Calculations on the (110) surface of MgLa3Al2 [No. 123] (5.3 Å slab) with r2SCAN yield a computed band gap of 0.0 eV.

With HSEsol, we obtain for the (010) surface of orthorhombic MnCoGe (5.6 Å slab) a computed band gap of 0.0 eV.

With PBEsol, we obtain for BaNbRhAs2 [No. 119] a computed band gap of 0.0 eV.

Calculations on GaAlS2Se [Cm] with MS-PBEl yield a computed band gap of 2.4 eV.

With HSE06, we obtain for Rh2Si [Pnma] a computed band gap of 0.0 eV.

Calculations on a (100) film of La3GeN (about 10 Å thick (on the ordered crystal's own axes), with Lu for the outermost La) with r2SCAN yield a computed band gap of 0.0 eV.

With HSE06, we obtain for the (10-10) surface of Hf6CuAs2 [No. 189] (12.7 Å slab) a computed band gap of 0.0 eV.

Calculations on gamma′-GaSe [R-3m] with r2SCAN+D3(BJ) yield a computed band gap of 1.3 eV. Experimentally, GaSe (phase not stated) has a band gap of 2.01 eV.

With HISS+SOC, we obtain for the (110) surface of Ga2SnTe [No. 122] (10.9 Å slab) a computed band gap of 1.0 eV.

Calculations on the (10-10) surface of Y3Cu2In3 [No. 189] (19.4 Å slab) with HSE03 yield a computed band gap of 0.0 eV.

Calculations on the (100) surface of In4GaAs5 [No. 82] (19.0 Å slab) with HSEsol yield a computed band gap of 1.2 eV. Experiment gives In0.8Ga0.2As (alloy, zinc blende, F-43m) a band gap of 0.56 eV (film, 77 K, photoluminescence).

With HISS, we obtain for the (010) surface of Pd4Cu3In2 [No. 12] (4.0 Å slab) a computed band gap of 0.0 eV.

With LDA, we obtain for Ti2Se5S [Pm] a computed band gap of 0.0 eV.

With PBEsol, we obtain for YRhZn2Cd2 [No. 44] a computed band gap of 0.1 eV.

With r2SCAN+rVV10, we obtain for SnSiCo6Ge4 [No. 191] a computed band gap of 0.0 eV.

With HSE06, we obtain for the (100) surface of TaNb6Mo2 [No. 12] (4.9 Å slab) a computed band gap of 0.0 eV.

Calculations on GaAlSe3 [R3c] with HSE06 yield a computed band gap of 1.0 eV.

With HSE06, we obtain for cotunnite (PbCl2) [Pnma] a computed band gap of 4.0 eV. As measured, it has a band gap of 4.86 eV (probably a direct gap, at an unstated temperature, from optical spectra, on microcrystals embedded in NaCl).

Calculations on the (001) surface of Sc6Ru5Co [No. 71] (13.4 Å slab) with HSE06 yield a computed band gap of 0.0 eV.

Calculations on Ti4InGa [No. 12] with mTASK yield a computed band gap of 0.0 eV.

With HSE06, we obtain for Mg4Cd5HgTe10 [C222] a computed band gap of 1.9 eV.

Calculations on a sheet of In5Ga3Te2Se6 [Cm] (1 layer) with HSE06+D3 yield a computed band gap of 2.3 eV.

Calculations on Zn2Ge3O8 [C2/m] with LDA yield a computed band gap of 2.1 eV.

Calculations on a film, in (001) orientation, of Ba2CuP2O8 (t ≈ 13 Å, outermost O atoms replaced with Se) with HISS yield a computed band gap of 0.6 eV.